{"formula": "titanium(II) selenide", "sg": "No. 194", "case": "-0.5% axial strain in the [0001] direction", "xc": "GGA-PBEsol", "calculated band gap [eV]": 0.0}
{"formula": "YTiPt", "sg": "No. 129", "case": "cell parameters taken from YScPt", "xc": "r²SCAN", "calculated band gap [eV]": 0.0}
{"formula": "Ta2AuZn", "sg": "No. 123", "xc": "HSE06", "calculated band gap [eV]": 0.0}
{"formula": "RuRhPt4Al6", "sg": "No. 139", "xc": "BEEF-vdW", "calculated band gap [eV]": 0.0}
{"formula": "ScCoC2", "sg": "No. 129", "xc": "HSE06", "calculated band gap [eV]": 0.0}
{"formula": "MgTl2SiSe4", "sg": "No. 121", "case": "+1% (001) biaxial strain", "xc": "HSE06", "calculated band gap [eV]": 1.2}
{"formula": "KCl2F", "sg": "No. 123", "case": "cell parameters taken from RbCl2F", "xc": "LAK", "calculated band gap [eV]": 3.0}
{"formula": "CsTlCu2Br3Cl", "sg": "P1", "case": "+2.4% biaxial strain in the (001) plane, other dimensions held", "xc": "r2SCAN+D4", "calculated band gap [eV]": 2.8}
{"formula": "silver gallium diselenide", "sg": "No. 115", "case": "cell parameters taken from AgAlSe2", "xc": "PBEsol+D3(BJ)", "calculated band gap [eV]": 0.0, "measured": "unstrained AgGaSe2 (I-42d): band gap 1.8 eV (powder, optical band gap)"}
{"formula": "Li2BeSnS4", "sg": "No. 82", "case": "cell parameters taken from Li2BeSnSe4", "xc": "HSE06", "calculated band gap [eV]": 3.4}
{"formula": "WNi6Zn", "sg": "No. 123", "xc": "HSE06", "calculated band gap [eV]": 0.0}
{"formula": "cadmium gallium sulfide", "sg": "No. 82", "case": "cell parameters taken from CoGa2S4", "xc": "HISS", "calculated band gap [eV]": 4.1, "measured": "unstrained CdGa2S4 (I-4): band gap 3.44 eV (298 K, direct; nature of gap disputed, absorption)"}